How well do first-principles methods describe C6H9NO5S (P21)?

### Volume
| source | value | notes |
|---|---|---|
| r2SCAN+rVV10 | 9 Å³/atom | calculated |
| expt. | 9.53 Å³/atom | 293 K, diffraction |